Computed values

r2SCAN gives the (001) surface of Mn5B3 in I4/mcm (remark: on (001), with the saddle 0.27 eV below the gas) a barrier to splitting gaseous H2O in r2SCAN of 0.00 eV.
r2SCAN predicts that MgCa2Ge2 in C2/m has a shear modulus of 37 GPa and a Young's modulus of 90 GPa.
r2SCAN gives a (10-10)-oriented Ir2CuO6 surface in P321 a work function of 6.18 eV.
G₀W₀@r2SCAN gives GaPt3La4 in Pmm2 (start: r²SCAN) a quasiparticle weight Z at the Fermi level by G0W0 from r2SCAN of 0.71, a narrowing of the bands at the Fermi level by G0W0 from r2SCAN of -6 % and an occupied bandwidth by G0W0 from r2SCAN of 7.25 eV.
r2SCAN gives Er2CO in C2/c an energy of formation of -2.04 eV/atom.
G0W0 with spin-orbit coupling predicts that wurtzite-derived Zn2PN3 has a calculated band gap of 4.47 eV. In experiments on it, the band gap is 3.8 eV (powder, 295 K, diffuse reflectance).
r2SCAN+rVV10 gives GaSe2 in P-1 a net moment of 0.00 μB/atom.
r2SCANh predicts that SnFe3Mg4P16O48 in P-1 has a band gap by r2SCANh of 3.03 eV.
r2SCAN+rVV10 gives ordered CdTe0.25Se0.5S0.25 in I-42m an elongation of the equilibrium shape of 1, a flatness of the equilibrium shape of 1.021, a share of the equilibrium shape on its main form of face of 65 %, a mean surface energy of the equilibrium shape of 0.46 J/m², a formation energy of a 5 nm particle of -0.571 eV per atom and a sphericity of the equilibrium shape of 0.91.
r2SCAN gives Al5CuSe8 in F-43m a shear modulus of 38 GPa and a Young's modulus of 97 GPa.
r2SCAN gives AuNb2Ta in Ama2 an energy of formation of -0.11 eV/atom.
r2SCAN predicts that a (10-1)-oriented Al2Zn2S5 surface in P21 has an adsorption energy of whole H2 in r2SCAN of -0.08 eV.